Relaxed structures from a DFT study of Zn on Al's site in Y3Al5O12 (Ia-3d)

They can include metastable forms and reference structures, such as a clean host or a free molecule. Learned potentials proposed many of the starting structures, and made any amorphous part.

A periodic cell (Al19O48Y12Zn, charge +3), relaxed in HSE06 with forces of up to 0.12 eV/Å left:
80
Lattice="6.0052 6.0052 -6.0052 6.0052 6.0052 6.0052 6.0052 -6.0052 -6.0052" pbc="T T T"
O 11.672 0.617 -10.215
Al 10.524 0.01 -9.024
Al 9.036 3.012 -8.986
O 13.288 2.408 -8.654
O 9.392 1.213 -8.393
Al 12.02 3.016 -7.514
O 8.436 3.374 -7.202
O 7.888 -0.376 -6.538
O 6.629 -4.218 -6.404
O 11.414 1.768 -6.413
O 12.514 4.251 -6.301
Al 9.075 -1.528 -5.958
Al 11.983 -0.017 -6.009
Y 9.055 1.513 -5.985
Al 9.041 4.519 -6.001
Y 15.025 4.492 -5.968
Al 5.997 5.998 -5.988
Al 6.194 0.065 -5.911
O 6.683 1.816 -5.571
O 10.254 -0.373 -5.351
O 7.852 5.685 -5.359
O 13.696 6.324 -5.371
O 8.51 -2.76 -4.765
O 14.415 2.62 -4.829
O 9.702 3.448 -4.756
Y 5.998 -3.036 -4.525
Y 12.049 2.818 -4.53
Al 5.995 3.022 -4.507
O 6.416 -0.641 -4.23
O 12.372 0.594 -4.211
O 10.802 5.942 -4.035
O 9.889 6.718 -3.97
O 8.686 1.244 -3.642
O 15.393 4.821 -3.649
O 4.761 2.398 -3.412
O 7.189 3.603 -3.368
O 13.244 8.428 -3.401
Y 4.498 0.018 -3.121
Al 7.527 0.069 -3.069
Al 15.024 3.048 -3.072
Y 10.524 0.044 -2.951
Al 8.968 2.977 -2.979
Y 13.608 6.097 -2.969
Al 8.958 -2.771 -2.935
Y 7.454 5.945 -2.942
O 4.826 -2.394 -2.665
O 13.149 3.724 -2.747
O 10.804 2.391 -2.631
O 2.602 1.251 -2.468
O 8.618 -1.114 -2.352
O 9.115 4.684 -2.251
O 6.35 0.663 -1.928
O 5.631 5.381 -1.805
Zn 10.657 5.439 -1.807
O 11.916 6.723 -1.711
Y 5.972 3.026 -1.535
Al 12.059 2.977 -1.547
Y 12.058 9.018 -1.501
O 3.572 3.4 -1.266
O 9.578 8.608 -1.278
O 8.323 2.549 -1.175
O 4.225 -0.333 -0.661
O 10.201 0.354 -0.556
O 7.751 6.369 -0.586
O 11.476 4.228 -0.436
Al 6.044 0.074 -0.281
Y 2.925 1.509 -0.249
Al 8.967 1.464 0.038
Al 9.002 7.48 -0.037
Y 8.795 4.419 0.116
O 5.416 1.769 0.312
O 11.406 10.22 0.349
O 6.556 4.207 0.375
O 10.242 6.312 0.483
O 9.613 2.609 1.227
Al 5.976 2.973 1.494
O 8.644 4.797 2.41
O 4.758 3.541 2.652
Al 7.497 5.99 3.004
O 6.381 5.41 4.232

A periodic cell (Al19O48Y12Zn, net moment 1 μB), relaxed in DD-RSH-CAM:
80
Lattice="6.0052 6.0052 -6.0052 6.0052 6.0052 6.0052 6.0052 -6.0052 -6.0052" pbc="T T T"
O 11.656 0.594 -10.224
Al 10.535 0.002 -9.01
O 13.209 2.429 -8.648
O 9.387 1.206 -8.438
Al 12.003 2.997 -7.517
O 8.422 3.368 -7.222
O 7.76 -0.326 -6.638
O 6.596 -4.21 -6.373
O 11.408 1.802 -6.369
O 12.641 4.198 -6.421
Al 6.014 -5.994 -6.003
Al 8.985 -1.479 -6.042
Al 12.006 0.001 -6.01
Y 9.008 1.518 -6.004
Al 9.01 4.508 -6.009
Y 15.031 4.488 -6.049
Al 6.027 -0.01 -5.89
O 6.605 1.805 -5.624
O 10.197 -0.35 -5.442
O 7.791 5.63 -5.437
O 13.86 6.349 -5.434
O 8.382 -2.575 -4.82
O 14.441 2.647 -4.81
O 9.591 3.382 -4.788
Y 6.007 -3.018 -4.505
Al 5.986 2.998 -4.498
Y 12.027 3.015 -4.518
O 11.829 5.323 -4.296
O 6.372 -0.587 -4.178
O 12.367 0.581 -4.218
O 9.244 7.294 -3.706
O 8.649 1.201 -3.593
O 15.397 4.797 -3.597
O 4.784 2.396 -3.361
O 7.186 3.565 -3.366
O 13.216 8.38 -3.356
Zn 10.451 5.914 -3.17
Y 13.579 5.963 -3.1
Al 9.001 -2.999 -3.035
Y 4.493 -0.019 -2.965
Al 7.52 -0.002 -2.981
Y 10.515 0.013 -3.018
Al 3.01 2.983 -3.004
Al 8.98 2.994 -2.986
Y 7.526 6.013 -2.994
O 4.786 -2.414 -2.645
O 10.808 2.427 -2.641
O 13.242 3.586 -2.636
O 8.667 -1.211 -2.409
O 2.638 1.198 -2.429
O 9.233 4.717 -2.325
O 6.372 0.582 -1.789
O 5.65 5.42 -1.791
O 11.633 6.666 -1.666
Y 6.01 2.995 -1.498
Al 12.02 3.012 -1.503
Y 12.059 9.105 -1.495
O 8.393 2.586 -1.203
O 3.59 3.369 -1.215
O 9.638 8.599 -1.235
O 4.222 -0.368 -0.582
O 10.245 0.357 -0.61
O 7.79 6.381 -0.57
O 11.45 4.226 -0.355
Al 6.044 -0.021 -0.022
Y 2.997 1.514 0.025
Al 9.041 1.49 -0.01
Y 9 4.493 -0.04
Al 9.016 7.5 -0.003
O 5.436 1.771 0.369
O 6.589 4.204 0.363
O 11.416 10.222 0.367
O 10.232 6.362 0.577
O 9.607 2.638 1.196
Al 6.01 2.985 1.501
O 8.637 4.783 2.416
O 4.812 3.599 2.636
Al 9.016 2.994 2.987
Al 7.507 6.002 2.987
O 6.376 5.412 4.205

A periodic cell (Al19O48Y12Zn, charge -1), relaxed in DD-RSH-CAM:
80
Lattice="6.0052 6.0052 -6.0052 6.0052 6.0052 6.0052 6.0052 -6.0052 -6.0052" pbc="T T T"
O 11.644 0.574 -10.225
Al 10.51 0 -9.009
O 13.187 2.431 -8.651
O 9.376 1.217 -8.436
Al 11.992 3.002 -7.515
O 8.425 3.358 -7.216
O 7.832 -0.359 -6.578
O 6.59 -4.212 -6.362
O 11.405 1.81 -6.359
O 12.632 4.201 -6.419
Al 9.027 -1.494 -6.007
Al 6.032 0.021 -6.003
Al 12.011 0.01 -6.002
Y 9.007 1.506 -5.999
Al 9.006 4.5 -6.007
Y 15.013 4.499 -6.014
Al 12.036 5.985 -6.009
O 6.627 1.804 -5.592
O 10.231 -0.356 -5.407
O 7.784 5.621 -5.435
O 13.836 6.364 -5.435
O 8.387 -2.589 -4.807
O 14.43 2.647 -4.796
O 9.582 3.376 -4.783
Y 6.006 -2.995 -4.51
Al 5.987 3.004 -4.497
Y 12.013 3.048 -4.502
O 11.786 5.323 -4.288
O 6.363 -0.583 -4.209
O 12.374 0.585 -4.209
O 9.234 7.289 -3.687
O 8.651 1.204 -3.587
O 15.381 4.789 -3.577
O 4.784 2.404 -3.36
O 7.183 3.575 -3.362
O 13.235 8.436 -3.388
Al 8.982 -3 -3.024
Y 4.498 0.001 -3.003
Al 7.507 0 -3.003
Y 10.515 -0.001 -3.003
Al 3.003 2.998 -2.993
Al 8.983 2.999 -2.984
Y 7.53 6.006 -3.002
Zn 10.509 6.005 -3.004
Y 13.491 6.005 -3.003
O 4.783 -2.404 -2.647
O 10.8 2.421 -2.633
O 13.236 3.574 -2.619
O 8.65 -1.206 -2.42
O 2.639 1.206 -2.419
O 9.235 4.72 -2.321
O 6.364 0.583 -1.798
O 5.638 5.432 -1.787
O 11.785 6.687 -1.719
Y 6.006 2.995 -1.498
Al 12.014 3.002 -1.498
Y 12.013 8.962 -1.503
O 8.388 2.589 -1.2
O 3.609 3.356 -1.194
O 9.582 8.634 -1.225
O 4.213 -0.37 -0.582
O 10.231 0.357 -0.599
O 7.784 6.39 -0.572
O 11.436 4.227 -0.375
Y 3.002 1.5 0.044
Al 9.027 1.494 0
Y 9.006 4.505 -0.047
Al 9.006 7.511 0
Al 12.012 12.001 -0.005
O 5.432 1.779 0.372
O 6.589 4.213 0.355
O 11.406 10.201 0.353
O 10.219 6.375 0.58
O 9.614 2.649 1.192
Al 6.008 3.004 1.497
O 8.645 4.799 2.417
O 4.795 3.583 2.633
Al 9.008 3.006 2.992
Al 7.507 6.005 3.002
O 6.369 5.421 4.207

A periodic cell (Al19O48Y12Zn, net moment 1 μB), relaxed in DD-RSH-CAM with forces of up to 0.15 eV/Å left:
80
Lattice="6.0052 6.0052 -6.0052 6.0052 6.0052 6.0052 6.0052 -6.0052 -6.0052" pbc="T T T"
O 11.648 0.603 -10.215
Al 10.526 0.006 -9.002
O 13.204 2.438 -8.642
O 9.383 1.216 -8.428
Al 11.999 3.003 -7.51
O 8.418 3.374 -7.212
O 7.783 -0.335 -6.604
O 6.592 -4.202 -6.362
O 11.403 1.808 -6.363
O 12.637 4.206 -6.417
Al 6.005 -5.981 -5.99
Al 9.001 -1.479 -6.023
Al 12.011 0.007 -6.003
Y 9.018 1.512 -6.007
Al 9.005 4.512 -5.998
Y 15.025 4.493 -6.039
Al 12.045 5.99 -6.018
Al 6.025 -0.014 -5.881
O 6.557 1.807 -5.669
O 10.214 -0.348 -5.427
O 7.782 5.634 -5.431
O 13.854 6.357 -5.427
O 8.387 -2.574 -4.807
O 14.441 2.653 -4.807
O 9.584 3.382 -4.783
Y 6.008 -3.005 -4.496
Al 5.966 2.994 -4.506
Y 12.026 3.032 -4.513
O 11.821 5.322 -4.284
O 6.372 -0.586 -4.171
O 12.37 0.591 -4.21
O 9.233 7.294 -3.704
O 8.64 1.2 -3.599
O 15.39 4.804 -3.586
O 4.774 2.397 -3.361
O 7.172 3.549 -3.377
O 13.219 8.393 -3.351
Zn 10.427 5.909 -3.177
Y 13.56 5.99 -3.081
Al 9 -3.001 -3.025
Y 4.489 -0.014 -2.97
Al 7.518 -0.005 -2.972
Y 10.512 0.024 -3.017
Al 3.004 2.994 -2.998
Al 8.966 2.993 -2.988
Y 7.514 6.019 -2.988
O 4.783 -2.407 -2.639
O 10.802 2.426 -2.637
O 13.241 3.584 -2.627
O 8.67 -1.21 -2.4
O 2.637 1.206 -2.417
O 9.206 4.71 -2.329
O 6.367 0.584 -1.786
O 5.647 5.426 -1.786
O 11.628 6.528 -1.684
Y 6.004 2.991 -1.499
Al 12.017 3.012 -1.501
Y 12.079 9.163 -1.505
O 8.384 2.583 -1.203
O 3.598 3.37 -1.203
O 9.654 8.594 -1.233
O 4.216 -0.363 -0.568
O 10.242 0.365 -0.602
O 7.79 6.388 -0.568
O 11.456 4.237 -0.362
Y 2.995 1.519 0.028
Al 9.036 1.496 -0.005
Y 8.993 4.5 -0.041
Al 9.023 7.5 0.005
O 5.44 1.772 0.377
O 6.595 4.207 0.362
O 11.41 10.235 0.371
O 10.217 6.354 0.615
O 9.607 2.649 1.197
Al 6.014 2.991 1.502
O 8.629 4.784 2.428
O 4.817 3.603 2.641
Al 9.016 3.003 2.99
Al 7.51 6.014 2.991
O 6.376 5.423 4.211

A periodic cell (Al19O48Y12Zn, charge +1, net moment 2 μB), relaxed in DD-RSH-CAM:
80
Lattice="6.0052 6.0052 -6.0052 6.0052 6.0052 6.0052 6.0052 -6.0052 -6.0052" pbc="T T T"
O 11.643 0.61 -10.208
Al 10.513 0.001 -9
Al 9.011 2.982 -8.992
O 13.186 2.427 -8.653
O 9.375 1.201 -8.411
Al 11.989 3.005 -7.513
O 8.416 3.373 -7.212
O 7.742 -0.331 -6.633
O 6.586 -4.201 -6.365
O 11.416 1.797 -6.37
O 12.635 4.2 -6.417
Al 8.977 -1.479 -6.038
Al 11.998 0.004 -6.015
Y 9.009 1.51 -6.017
Al 9.003 4.509 -5.993
Y 15.026 4.486 -6.037
Al 6.012 0 -5.885
O 6.612 1.814 -5.601
O 10.196 -0.354 -5.441
O 7.782 5.64 -5.421
O 13.853 6.353 -5.434
O 8.372 -2.573 -4.816
O 14.441 2.635 -4.809
O 9.572 3.365 -4.777
Y 5.993 -2.986 -4.507
Al 6.024 3.03 -4.476
Y 12.04 3.007 -4.52
O 11.833 5.323 -4.288
O 6.357 -0.602 -4.178
O 12.375 0.58 -4.227
O 9.193 7.3 -3.699
O 8.64 1.168 -3.589
O 15.387 4.8 -3.6
O 4.816 2.427 -3.347
O 7.254 3.624 -3.33
O 13.207 8.372 -3.339
Zn 10.509 6.083 -3.242
Y 13.582 5.952 -3.082
Al 8.987 -2.982 -3.026
Al 7.508 -0.028 -2.976
Y 10.519 -0.026 -3.028
Al 8.983 2.882 -3.009
Al 3.017 2.988 -3.005
Y 7.443 6.1 -3.031
Y 4.495 -0.011 -2.947
O 4.774 -2.404 -2.636
O 10.796 2.433 -2.645
O 13.241 3.58 -2.635
O 8.658 -1.222 -2.399
O 2.646 1.203 -2.425
O 9.407 4.664 -2.338
O 6.376 0.586 -1.783
O 5.642 5.422 -1.793
O 11.581 6.703 -1.656
Y 6.007 3.002 -1.479
Al 12.014 3.013 -1.505
Y 12.062 9.112 -1.476
O 8.419 2.619 -1.194
O 3.59 3.376 -1.214
O 9.632 8.596 -1.238
O 4.215 -0.365 -0.568
O 10.244 0.355 -0.608
O 7.807 6.348 -0.619
O 11.4 4.236 -0.384
Al 6.048 -0.021 -0.019
Al 12.012 0.015 -0.007
Y 2.979 1.525 0
Al 9.043 1.488 -0.008
Al 9.012 7.493 -0.012
Y 8.95 4.484 0.108
O 5.428 1.769 0.387
O 6.591 4.204 0.382
O 11.429 10.235 0.384
O 10.216 6.358 0.598
O 9.594 2.622 1.227
Al 6.006 2.983 1.516
O 8.628 4.78 2.416
O 4.802 3.593 2.644
Al 7.506 6.013 2.992
O 6.376 5.418 4.203

A periodic cell (Al19O48Y12Zn, charge +3), relaxed in DD-RSH-CAM with forces of up to 0.11 eV/Å left:
80
Lattice="6.0052 6.0052 -6.0052 6.0052 6.0052 6.0052 6.0052 -6.0052 -6.0052" pbc="T T T"
O 11.673 0.601 -10.218
Al 10.523 0.011 -9.029
Al 9.034 3.01 -8.991
O 13.279 2.431 -8.665
O 9.392 1.212 -8.413
Al 12.015 3.019 -7.522
O 8.453 3.374 -7.209
O 7.907 -0.362 -6.519
O 6.62 -4.22 -6.41
O 11.423 1.776 -6.414
O 12.504 4.25 -6.313
Al 9.083 -1.524 -5.958
Al 11.974 -0.011 -6.012
Y 9.066 1.53 -5.982
Al 9.044 4.519 -6.008
Y 15.033 4.496 -5.961
Al 6.002 5.998 -5.992
Al 6.23 0.086 -5.912
O 6.675 1.826 -5.564
O 10.255 -0.364 -5.363
O 7.859 5.687 -5.37
O 13.706 6.317 -5.386
O 8.521 -2.752 -4.77
O 14.425 2.622 -4.831
O 9.682 3.446 -4.762
Y 5.991 -3.033 -4.536
Y 12.053 2.813 -4.532
Al 5.994 3.026 -4.505
O 6.409 -0.601 -4.234
O 12.37 0.592 -4.206
O 10.849 5.875 -4.036
O 9.954 6.625 -3.968
O 8.685 1.254 -3.624
O 15.395 4.819 -3.634
O 4.761 2.406 -3.413
O 7.181 3.597 -3.363
O 13.241 8.441 -3.402
Y 4.491 0.01 -3.118
Al 7.527 0.081 -3.071
Al 15.022 3.045 -3.071
Al 8.967 2.987 -2.972
Y 13.612 6.094 -2.956
Al 8.949 -2.758 -2.937
Y 10.527 0.062 -2.945
Y 7.442 5.925 -2.944
O 4.824 -2.405 -2.675
O 13.165 3.696 -2.747
O 10.809 2.408 -2.635
O 2.606 1.244 -2.473
O 8.623 -1.102 -2.379
O 9.109 4.686 -2.246
O 6.349 0.65 -1.928
O 5.625 5.393 -1.808
Zn 10.606 5.493 -1.684
O 11.94 6.721 -1.701
Al 12.062 2.981 -1.552
Y 5.963 3.02 -1.532
Y 12.065 9.012 -1.501
O 3.566 3.398 -1.26
O 9.548 8.617 -1.275
O 8.324 2.547 -1.165
O 4.226 -0.33 -0.654
O 7.736 6.368 -0.573
O 10.201 0.354 -0.546
O 11.516 4.227 -0.443
Al 6.051 0.072 -0.287
Y 2.916 1.51 -0.257
Al 8.968 1.462 0.037
Al 8.982 7.484 -0.044
Y 8.743 4.407 0.128
O 5.433 1.759 0.316
O 11.423 10.22 0.347
O 6.525 4.202 0.373
O 10.225 6.3 0.422
O 9.595 2.611 1.222
Al 5.969 2.965 1.497
O 8.639 4.803 2.413
O 4.752 3.502 2.655
Al 7.494 5.993 3.004
O 6.378 5.424 4.227

A periodic cell (Al19O48Y12Zn, charge +3, net moment 2 μB), relaxed in HSE06 with forces of up to 0.34 eV/Å left:
80
Lattice="6.0052 6.0052 -6.0052 6.0052 6.0052 6.0052 6.0052 -6.0052 -6.0052" pbc="T T T"
O 11.667 0.616 -10.22
Al 10.517 0.011 -9.028
Al 9.034 3.01 -8.987
O 13.291 2.404 -8.659
O 9.386 1.215 -8.399
Al 12.02 3.015 -7.522
O 8.435 3.377 -7.206
O 7.904 -0.377 -6.541
O 6.624 -4.215 -6.413
O 11.412 1.77 -6.42
O 12.517 4.251 -6.31
Al 9.084 -1.532 -5.956
Al 11.976 -0.015 -6.011
Y 9.064 1.522 -5.986
Al 9.042 4.518 -5.998
Y 15.031 4.491 -5.97
Al 6.002 5.999 -5.991
Al 6.229 0.065 -5.911
O 6.691 1.815 -5.563
O 7.853 5.688 -5.358
O 13.697 6.324 -5.378
O 10.253 -0.37 -5.347
O 8.516 -2.767 -4.767
O 14.406 2.626 -4.83
O 9.698 3.435 -4.762
Y 5.996 -3.033 -4.534
Y 12.038 2.82 -4.533
Al 5.995 3.022 -4.507
O 6.419 -0.634 -4.23
O 12.369 0.598 -4.21
O 10.879 5.88 -4.035
O 9.989 6.662 -3.948
O 15.39 4.819 -3.651
O 8.688 1.249 -3.639
O 4.756 2.394 -3.418
O 7.185 3.606 -3.365
O 13.242 8.43 -3.407
Y 4.498 0.011 -3.119
Al 7.529 0.077 -3.069
Al 15.015 3.048 -3.072
Al 8.973 2.987 -2.981
Y 13.596 6.092 -2.97
Al 8.958 -2.767 -2.935
Y 10.522 0.052 -2.948
Y 7.444 5.935 -2.95
O 4.826 -2.394 -2.673
O 13.158 3.717 -2.749
O 10.802 2.398 -2.632
O 2.606 1.248 -2.469
O 8.615 -1.111 -2.354
O 9.122 4.696 -2.254
O 6.349 0.67 -1.932
O 5.623 5.383 -1.807
Zn 10.585 5.531 -1.679
O 11.93 6.73 -1.701
Y 5.963 3.024 -1.538
Al 12.052 2.994 -1.549
Y 12.063 9.016 -1.499
O 3.577 3.397 -1.266
O 9.571 8.602 -1.28
O 8.318 2.555 -1.17
O 4.228 -0.336 -0.663
O 10.201 0.352 -0.559
O 7.741 6.365 -0.588
O 11.489 4.236 -0.429
Al 6.049 0.071 -0.292
Y 2.918 1.503 -0.256
Al 8.969 1.463 0.034
Al 8.979 7.487 -0.036
Y 8.76 4.405 0.13
O 5.407 1.758 0.315
O 11.409 10.22 0.348
O 6.538 4.203 0.371
O 10.225 6.306 0.453
O 9.611 2.608 1.225
Al 5.966 2.968 1.496
O 8.641 4.799 2.407
O 4.757 3.539 2.657
Al 7.495 5.994 3.002
O 6.381 5.411 4.23

A periodic cell (Al19O48Y12Zn, charge +1, net moment 2 μB), relaxed in HSE06 with forces of up to 0.13 eV/Å left:
80
Lattice="6.0052 6.0052 -6.0052 6.0052 6.0052 6.0052 6.0052 -6.0052 -6.0052" pbc="T T T"
O 11.644 0.619 -10.209
Al 10.512 0.001 -8.997
Al 9.012 2.984 -8.997
O 13.2 2.414 -8.647
O 9.377 1.205 -8.395
Al 11.994 3.004 -7.511
O 8.41 3.377 -7.215
O 7.734 -0.334 -6.648
O 6.599 -4.2 -6.368
O 11.405 1.791 -6.374
O 12.648 4.204 -6.413
Al 8.975 -1.48 -6.042
Al 11.997 -0.001 -6.018
Y 9.009 1.512 -6.016
Al 9.008 4.51 -5.991
Y 15.026 4.492 -6.024
Al 6.004 0.011 -5.9
O 6.629 1.816 -5.6
O 10.195 -0.358 -5.428
O 7.782 5.637 -5.407
O 13.843 6.356 -5.419
O 8.361 -2.574 -4.815
O 14.428 2.633 -4.812
O 9.595 3.363 -4.78
Y 5.996 -2.993 -4.503
Al 6.025 3.033 -4.479
Y 12.031 3.003 -4.523
O 11.801 5.318 -4.281
O 6.363 -0.613 -4.188
O 12.375 0.595 -4.231
O 9.219 7.295 -3.704
O 8.64 1.175 -3.602
O 15.384 4.799 -3.614
O 4.815 2.415 -3.354
O 7.257 3.64 -3.33
O 13.211 8.363 -3.343
Zn 10.508 6.069 -3.19
Y 13.56 5.962 -3.065
Al 8.993 -2.982 -3.032
Y 4.497 -0.013 -2.956
Al 7.508 -0.027 -2.978
Y 10.52 -0.028 -3.027
Al 8.989 2.898 -3.007
Al 3.016 2.991 -3.009
Y 7.463 6.076 -3.032
O 4.777 -2.394 -2.635
O 10.794 2.418 -2.639
O 13.239 3.595 -2.635
O 8.657 -1.228 -2.385
O 2.645 1.209 -2.414
O 9.408 4.663 -2.312
O 6.374 0.6 -1.786
O 5.641 5.399 -1.792
O 11.567 6.727 -1.655
Y 6.004 2.998 -1.478
Al 12.014 3.015 -1.507
Y 12.065 9.103 -1.48
O 8.393 2.612 -1.197
O 3.6 3.378 -1.218
O 9.655 8.58 -1.245
O 4.218 -0.364 -0.585
O 10.241 0.361 -0.621
O 7.808 6.344 -0.637
O 11.383 4.242 -0.392
Al 6.041 -0.016 -0.019
Al 12.012 0.017 -0.006
Y 2.983 1.522 -0.007
Al 9.035 1.49 -0.006
Al 9.01 7.486 -0.011
Y 8.961 4.48 0.09
O 5.409 1.77 0.386
O 6.601 4.206 0.382
O 11.414 10.239 0.384
O 10.214 6.359 0.62
O 9.615 2.62 1.225
Al 6.004 2.983 1.518
O 8.628 4.779 2.405
O 4.799 3.609 2.644
Al 7.508 6.015 2.989
O 6.379 5.415 4.207

A periodic cell (Al19O48Y12Zn, charge +3), relaxed in DD-RSH-CAM with forces of up to 0.13 eV/Å left:
80
Lattice="6.0052 6.0052 -6.0052 6.0052 6.0052 6.0052 6.0052 -6.0052 -6.0052" pbc="T T T"
O 11.672 0.599 -10.218
Al 10.523 0.007 -9.03
Al 9.037 3.011 -8.988
O 13.281 2.431 -8.666
O 9.395 1.209 -8.414
Al 12.018 3.019 -7.521
O 8.454 3.375 -7.208
O 7.908 -0.365 -6.522
O 6.621 -4.22 -6.408
O 11.428 1.774 -6.417
O 12.507 4.248 -6.311
Al 9.083 -1.526 -5.959
Al 11.977 -0.014 -6.012
Y 9.067 1.53 -5.981
Al 9.044 4.517 -6.002
Y 15.033 4.49 -5.966
Al 6.002 5.991 -5.991
Al 6.224 0.08 -5.914
O 6.675 1.824 -5.564
O 10.258 -0.368 -5.366
O 7.853 5.681 -5.375
O 13.706 6.314 -5.389
O 8.523 -2.753 -4.772
O 14.425 2.619 -4.829
O 9.683 3.443 -4.759
Y 5.996 -3.035 -4.533
Y 12.055 2.808 -4.535
Al 5.995 3.025 -4.506
O 6.411 -0.609 -4.236
O 12.373 0.587 -4.207
O 10.791 5.966 -4.016
O 9.907 6.72 -3.925
O 8.685 1.25 -3.627
O 15.392 4.818 -3.637
O 4.76 2.408 -3.413
O 7.182 3.595 -3.364
O 13.242 8.439 -3.398
Y 4.495 0.016 -3.128
Al 7.527 0.076 -3.074
Al 15.025 3.047 -3.071
Al 8.967 2.981 -2.975
Y 13.612 6.097 -2.959
Al 8.952 -2.757 -2.939
Y 10.524 0.056 -2.947
Y 7.441 5.92 -2.949
O 4.826 -2.407 -2.674
O 13.158 3.701 -2.749
O 10.81 2.405 -2.633
O 2.604 1.243 -2.476
O 8.623 -1.104 -2.381
O 9.112 4.681 -2.249
O 6.349 0.647 -1.931
O 5.625 5.39 -1.808
Zn 10.63 5.456 -1.715
O 11.932 6.712 -1.696
Al 12.064 2.977 -1.55
Y 5.967 3.019 -1.533
Y 12.064 9.01 -1.498
O 3.564 3.396 -1.262
O 9.55 8.613 -1.278
O 8.326 2.544 -1.167
O 4.228 -0.33 -0.64
O 7.742 6.366 -0.577
O 10.202 0.352 -0.547
O 11.514 4.226 -0.442
Al 6.052 0.069 -0.293
Y 2.912 1.504 -0.259
Al 8.968 1.46 0.037
Al 8.987 7.483 -0.044
Y 8.755 4.406 0.126
O 5.443 1.761 0.314
O 11.418 10.217 0.347
O 6.531 4.204 0.375
O 10.226 6.303 0.44
O 9.598 2.609 1.223
Al 5.974 2.966 1.497
O 8.642 4.802 2.416
O 4.758 3.512 2.654
Al 7.495 5.989 3.005
O 6.377 5.423 4.227
